DFT results

formula & space group & case & method & remark & result & measured \\
\hline
TiSnSe4 & Imma & -0.75% biaxial strain in the (001) plane & DFT-PBE & - & density of states within about 0.4 eV of the Fermi energy 0.343 states/eV per atom & - \\
BaHfInSi₂ & Cmmm & on the lattice of BaHfInGe2 & DFT-PBE & - & density of states within about 0.2 eV of the Fermi energy 0.411 states/eV per atom & - \\
ordered AlP₀.₂As₀.₈ & I-4 & -1.5% biaxial strain in the (001) plane & DFT-PBEsol & - & calculated lowest direct bandgap 1.601 eV & - \\
ordered Ga₀.₇₅Al₀.₂₅N & P3m1 & +1% biaxial strain in the (0001) plane & HSE06@PBE & - & calculated lowest direct bandgap 3.763 eV & Ga0.75Al0.25N (alloy, P63mc): band gap 3.95 eV (film, 106 nm, 300 K, spectroscopic ellipsometry) \\
AlBiHgTe₄ & I-4 & - & HSE06@PBE & - & calculated lowest direct bandgap 1.303 eV & - \\
SnCSi2O8 & C2 & +3% biaxial strain in the (010) plane & CHGNet 0.3.0 (machine-learned potential) & - & energy difference ΔE with respect to the unstrained lattice 4.114 meV per atom; mean biaxial stress (tension positive) 1.677 GPa & - \\
InGa5Te5Se & - & sheet, +2.25% biaxial strain in its plane & HSE06@PBE & doubtful & ionisation energy 5.74 eV & - \\
BiGeSbTe₄ & R3m & - & rVV10 & - & formation enthalpy -0.01 eV per atom & - \\
Al₂O₆ScY & P-3m1 & -2% biaxial strain in the (0001) plane & GLLB-SC & - & electron effective mass 0.47 m0 & - \\
ordered InSe₀.₅S₀.₅ & P-6m2 & - & r2SCAN+D3(BJ) & - & lattice constant a 3.946 Å; c 16.64 Å; D_calc 5.043 g/cm3; ⟨d_NN⟩ 2.583 Å; shortest Se–neighbor distance in the first coordination shell 2.626 Å; largest Se–ligand distance in the first coordination shell 2.626 Å & - \\
Co₉FeMn₂ & P4/mmm & - & r2SCAN+rVV10 & - & density of states within about 0.4 eV of the Fermi energy 0.784 states/eV per atom; degree of spin polarisation around E_F -57.59 %; maximum atom-resolved spin moment 3.383 Bohr magnetons & - \\
Ga₄S₂SeTe & P3m1 & - & optB88-vdW & doubtful: it includes the strain energy of another functional's geometry & formation enthalpy -0.58 eV per atom & - \\